Computed values

| crystal | space group | theory | volume [Å³/atom] | experimental value |
|---|---|---|---|---|
| monoclinic NaCm2F8 | C2/m | r2SCAN meta-GGA | 13.8 | - |
| Bi2Cu2Al2S3Cl8 | P63/m | r²SCAN+rVV10 | 24.8 | - |
| hexagonal Mo-Co compound Mo4Co3 | P6/mmm | r2SCAN meta-GGA | 13.4 | - |
| monoclinic La-Pt-Ga compound La3Pt4Ga2 | C2/m | r2SCAN meta-GGA | 22.3 | - |
| orthorhombic CaLa2Cu2Zn2Si4 | Immm | r2SCAN meta-GGA | 19.7 | - |
| triclinic FeRu2(CO)6Cl6·3H2O | P-1 | r²SCAN+U+rVV10 | 15.5 | volume 16.04 Å³/atom (120 K, diffraction) |
| rhombohedral Ag-Au compound AgAu6 | R-3 | r2SCAN meta-GGA | 17.6 | - |
| tetragonal La-Fe-In compound La12Fe3In2 | I4/mmm | r2SCAN meta-GGA | 32.1 | - |
| monoclinic neodymium osmium oxide (Nd3Os2O10) | C2/m | r2SCAN meta-GGA | 12.7 | - |
| tetragonal U-Mn-Ga compound UMnGa5 | P4/mmm | r2SCAN meta-GGA | 18.3 | - |
| monoclinic C13H9BF2N2S | Cc | r²SCAN+rVV10 | 10.2 | - |
| hexagonal tripotassium bismuthide | P63/mmc | r²SCAN+rVV10 | 44.1 | volume 45.17 Å³/atom (diffraction) |
| orthorhombic gadolinium thorium phosphide (Gd2ThP3) | Immm | r2SCAN meta-GGA | 24.2 | - |
| SrSnO3 | C2221 | r2SCAN meta-GGA | 14.2 | SrSnO3 (Pnma): volume 13.07 Å³/atom (diffraction) |
| trigonal zirconium gallium nitride (Zr10Ga6N) | P-31m | r2SCAN meta-GGA | 19.0 | - |
| SrYAgS3 | Pnma | r2SCAN meta-GGA | 23.5 | - |